Compound, Symmetry, System, Theory, Remark, Result, observed
tetragonal double perovskite Sr2CdWO6, I4/m, -, DFT (LDA), doubtful: it includes the strain energy of another functional's geometry, formation energy -2.84 eV atom⁻¹, -
MgScGaSnN4, Pm, +1.2% biaxial strain in the (100) plane, DFT-r2SCAN, -, one-third of the trace of the high-frequency dielectric tensor 5.820, -
Mg₂AsBr, "R3m, rhombohedral", -, PBE+D3(BJ), -, formation energy -0.75 eV atom⁻¹, -
Sr2ZrTiO6, Pmm2, -, DFT-PBEsol, -, V/N 13.3 Å³ per atom, -
InNaO, "P4/mmm, tetragonal", -0.5% biaxial strain in the (001) plane, DFT-PBE, -, average DOS within approximately ±0.2 eV of the Fermi level 0.216 states/eV per atom; strain energy per atom 0.231 meV per atom; avg. in-plane stress (+ = tension) -0.407 GPa, -
ZrTiN₂, "P4/mmm, tetragonal", at 3 GPa, DFT-PBEsol, -, average DOS within approximately ±0.2 eV of the Fermi level 0.406 states/eV per atom; average Fermi velocity 7.405 10⁵ m/s, -
Ga₃AlO₆, "R32, rhombohedral", R32 order with 50% unlike pairs, HSE06@PBE, -, theoretical band gap 4.62 eV, "Al0.5Ga1.5O3 (alloy, monoclinic beta, C2/m): band gap = 5.15 eV (film, XPS energy loss onset)"
pyrochlore Y₂Mn₂O₇, -, spins ferromagnetic, DFT-PBEsol, -, lattice constant a 9.855 angstrom; mass density 5.547 g cm⁻³; average nearest-neighbor distance ⟨d_NN⟩ 1.967 angstrom, Y2Mn2O7 (Fd-3m): a = 9.901 Å (powder)
In3PAs2, Imm2, -, DFT-PBEsol, without LO-TO splitting, highest-frequency Γ mode without LO–TO splitting 306 1/cm, -
NaAu₃S₂, "C2/m, monoclinic", -, DFT-r2SCAN, -, shortest bond length from S to its first coordination sphere 2.311 angstrom; longest S–neighbour distance in the first coordination sphere 2.338 angstrom, -
HfZr₂TiO₈, "Pm, monoclinic", +1% uniaxial strain along [001], DFT (LDA), -, theoretical minimum direct band gap 3.603 eV, -
AlGaO3, Cm, -, DFT-r2SCAN, -, lowest optical-branch frequency at the BZ center (negative for an imaginary mode) 128.9 1/cm, -
AlB₅N₆, "P6̄2m, hexagonal", at 0.5 GPa, PBE+D3(BJ), -, theoretical band gap 3.79 eV, -
alpha-NaAsF₆, -, -, DFT-PBEsol, without LO-TO splitting, highest-frequency Γ mode without LO–TO splitting 669 1/cm, -
Sr₂ZrHfO₆, "P4/mmm, tetragonal", at 16 GPa, DFT-PBEsol, -, V/N 12.9 Å³ per atom, -
HfSnO4, R-3m, at 2.5 GPa, PET-MAD-S 1.6 (machine-learned potential), -, V/N 10.7 Å³ per atom, -
VSe, Cmcm, +2.25% shear strain between [010] and [001], SevenNet-l3i5 (machine-learned potential), doubtful: it relaxed to a cell whose proportions differ from the given one's by over 8%, strain energy per atom 1.785 meV per atom; shearing stress 1.425 GPa, -
PbHgSe₂, "R3m, rhombohedral", -, HSE06@PBE, -, theoretical minimum direct band gap 1.225 eV, -
Cs3AlF6, Fm-3m, -, DFT-PBE, -, V/N 20.9 Å³ per atom, volume = 20.26 Å³/atom (diffraction)
Ba₂AlTaSe₆, "P4/mmm, tetragonal", -, PW91, -, theoretical band gap 0.00 eV, -
Zr₄Co₇Ge₆, "Im3̄m, cubic", +1.6% biaxial strain in the (001) plane, PW91, -, average DOS within approximately ±0.4 eV of the Fermi level 0.520 states/eV per atom, -
CsKCr₄As₄, "C2/m, monoclinic", -, PET-OMat-S (machine-learned potential), -, V/N 21.2 Å³ per atom, -
CuSn₂Sb₂, "P3̄m1, trigonal", at 2 GPa, DFT-PBEsol, -, average DOS within approximately ±0.2 eV of the Fermi level 0.495 states/eV per atom, -
BeZnO2, Pmn21, -3% biaxial strain in the (001) plane, DFT-PBE, doubtful, strain energy per atom 18.51 meV per atom, -